crystal; space group; case; functional; remark; calculated band gap E_g [eV]; lab value
CsAg(SeO4)2; C2/m; -; hybrid DFT (HSE06); -; 2.06; -
Al2GaN3; Cmc21; -; hybrid DFT (HSE06); -; 4.80; Al2GaN3 (alloy, P63mc): band gap = 4.87 eV (film, optical transmittance and reflectance)
LaZrSbO6; P312; -; DFT (r2SCAN); -; 3.98; -
NaV2O4; Pmmn; -; hybrid DFT (HSE06); -; 0.99; -
HgMgSe2; P-4m2; start: r²SCAN; GW (G₀W₀@r2SCAN); -; 1.84; -
silver metagermanate (Ag2GeO3); P212121; -; hybrid DFT (HSE06); -; 1.31; Ag2GeO3 (phase not stated): band gap = 1.8 eV
InLuO3; P63cm; -; DD-r2SCANH with spin-orbit coupling; -; 4.27; -
LaCuOTe; P4/nmm; -; an optimally tuned hybrid with spin-orbit coupling; -; 2.30; band gap = 2.29 eV (powder, 293 K, diffuse reflectance)
Cu2CdGeTe2S2; C2; -; HSEsol; -; 1.14; -
LiSi2N3; Cmc21; -; hybrid DFT (HSE06); -; 6.50; band gap = 6.4 eV (powder)
HgBeS2; I-42d; -; evGW0; -; 2.92; -
AgNd4LiO8; Cmmm; -; hybrid DFT (HSE06); 4f levels left out; 2.26; -
ilmenite-type lithium metaarsenate; -; start: r²SCAN; GW (G₀W₀@r2SCAN); -; 7.35; -
Pb2WO5; C2/m; -; DD-RSH-CAM with spin-orbit coupling; -; 4.80; optical gap = 3.9 eV (at an unstated temperature, by ultraviolet and visible reflectance, on a powder)
TaMnCa2O6; P21/m; -; DFT (r2SCAN); -; 0.72; -
NiScP; Pnma; -; DFT (r2SCAN); -; 0.00; -
Ir3Hf2Ca; P4/mmm; -; DFT (r2SCAN); -; 0.00; -
NbCu2KSe4; Ama2; -; DFT (r2SCAN); -; 1.64; -
Nb5InCa10O24; P1; -; G0W0 with spin-orbit coupling; -; 5.23; -
Ga2MgH2F6; P-3m1; -; hybrid DFT (HSE06); -; 7.66; -
Sn3La6N2; I4/mmm; -; hybrid DFT (HSE06); -; 0.00; -
C40 niobium disilicide; P6222; -; DFT (r2SCAN); -; 0.00; band gap = 0 eV (a metal, no gap)
Li2Mn3B3O9; P-1; -; r2SCAN+U; -; 0.70; -
As16S17; P1; -; DD-r2SCANH with spin-orbit coupling; -; 2.99; -